tetragonal GaAl2N3 (I-4m2, No. 119), under biaxial strain of -3% in the (001) plane
functional: HSE06@PBE
theoretical minimum vertical band gap: 4.728 eV
experiment: GaAl2N3 (alloy, P63mc): band gap 4.87 eV (film, optical transmittance and reflectance)

orthorhombic ScAlTa2O8 (Imm2, No. 44)
functional: MS1
harmonic mean of the directional hole effective masses: 2.037 m_e

tetragonal Y2Sc2CSn2 (I4/mmm, No. 139)
functional: OFR2
remark: doubtful: it includes the strain energy of another functional's geometry
heat of formation: -0.96 eV/atom

orthorhombic Sc3AlAsS3 (Immm, No. 71)
functional: PET-OMAD-S (machine-learned potential)
mean atomic volume: 17.8 Å³ per atom